crystal	space group	case	method	remark	result	experimental value
KSrFe4As4	C2/m	+1% uniaxial strain along [001]	LAK	-	DOS within ~0.2 eV of EF 0.735 states/eV per atom; E_strain 0.712 meV per atom; longitudinal stress in uniaxial tension (+) or compression (−) 0.916 GPa	-
rhombohedral ordered In₀.₅Ga₀.₅AlO₃	R3	uniaxially strained by -1% along [0001]	vdW-DF-cx	-	calculated lowest direct band-gap energy E_dir 3.463 eV	-
hexagonal AlInO₃	P6₃/mmc	-	LAK	-	electron effective mass m* 0.30 m_e	-
trigonal Al₂CdCGe	P3m1	-	DFT-PBE	-	calculated energy band gap 0.00 eV	-
monoclinic Bi₂Sn₂Ni₃	Cm	-	SevenNet-0 (machine-learned potential)	-	minimum optical phonon frequency ω_min at the Γ point (imaginary modes negative) 58.91 cm-1	-
monoclinic CoIr₅Si₂Ge	Pm	-	MACE-MPA-0 (machine-learned potential)	-	volume 13.7 Å^3/atom	-
orthorhombic VBiO₄	Cmmm	-	MACE-MPA-0 (machine-learned potential)	doubtful: it relaxed to a cell whose proportions differ from the given one's by over 8%	G_Hill 70.08 GPa; modulus of elasticity (Hill average) 184.1 GPa	-
RbLaSn2O6	P4/mmm	-	PBEsol+D3	doubtful	harmonic mean of the directional hole effective masses 1.974 m_e	-
PbHfTe₂Se₂	-	ultrathin sheet	DFT-PBE	-	DOS within ~0.2 eV of EF 0.399 states/eV per atom	-
monoclinic CrLiP₂O₇	P2₁	-	PBE+U	-	cell length a 4.867 angstrom; cell parameter along the b axis 8.178 angstrom; c 7.000 angstrom; conventional-cell β 108.4 degrees	a = 4.787, b = 8.005, c = 6.909 Å (single crystal, 296 K, single-crystal X-ray diffraction, on the paper's own axes)
CsCl-type MnNi	-	-	DFT (r2SCAN)	-	E_form -0.31 eV atom⁻¹	-
orthorhombic Si₃Ge₂Sn	Imm2	(001) plane strained biaxially by -1.2%	PET-OMAD-S (machine-learned potential)	-	volume 22.7 Å^3/atom	-
Na2Mn2AsSb	P4mm	-	PET-OMat-S (machine-learned potential)	doubtful: it relaxed to a cell whose proportions differ from the given one's by over 8%	bulk modulus B0 39 GPa	-
trigonal Sn₂Si₄C₃Ge₃	P3m1	-	PET-OMAD-S (machine-learned potential)	-	E_form 0.40 eV atom⁻¹	-
trigonal Al₂Mo₃Ti₃C₄	P3m1	at 5 gigapascals	PET-OMat-S (machine-learned potential)	-	volume 12.2 Å^3/atom	-
trigonal ordered GaTe₀.₂₅Se₀.₂₅S₀.₅	P3m1	-	PET-OMAD-S+D3(BJ) (machine-learned potential)	-	elastic stiffness c44 9.11 GPa	-
monoclinic TaLiO₃	P2₁/c	-	PET-MAD-S 1.6 (machine-learned potential)	-	volume 12.0 Å^3/atom	TaLiO3 (R3c): volume = 10.56 Å³/atom (diffraction)
rhombohedral CoMnV₂Sb₂	R3m	-	MACE-MPA-0 (machine-learned potential)	-	E_form -0.12 eV atom⁻¹	-
perovskite ZrBaS₃	-	(100) plane strained biaxially by +1%	DFT (r2SCAN)	-	maximum first-shell Ba–neighbour separation r_max 3.349 angstrom; lattice strain perpendicular to the (100) planes -1.241 %	-
trigonal ordered Mg₀.₅Hg₀.₅O	P3m1	-	PET-OMat-S (machine-learned potential)	without LO-TO splitting	ω_max(Γ) 566 cm-1	-
rhombohedral ordered In₀.₅GaAl₀.₅O₃	R3	uniaxially strained by +2% along [0001]	MACE-MPA-0 (machine-learned potential)	-	volume 10.5 Å^3/atom	-
SnSi3C2Ge2	Pmm2	+0.75% uniaxial strain along [010]	TPSS	-	DOS within ~0.2 eV of EF 0.213 states/eV per atom	-
double perovskite Cs2CuBiCl6	Fm-3m	-	SevenNet-l3i5 (machine-learned potential)	without LO-TO splitting	ω_max(Γ) 230 cm-1	-
3R-MoS2	R3m	at 1 GPa	GFN1-xTB (tight binding)	doubtful: it relaxed to a cell whose proportions differ from the given one's by over 8%	volume 17.5 Å^3/atom	MoS2 (R3m) at ambient pressure: volume = 17.73 Å³/atom (diffraction)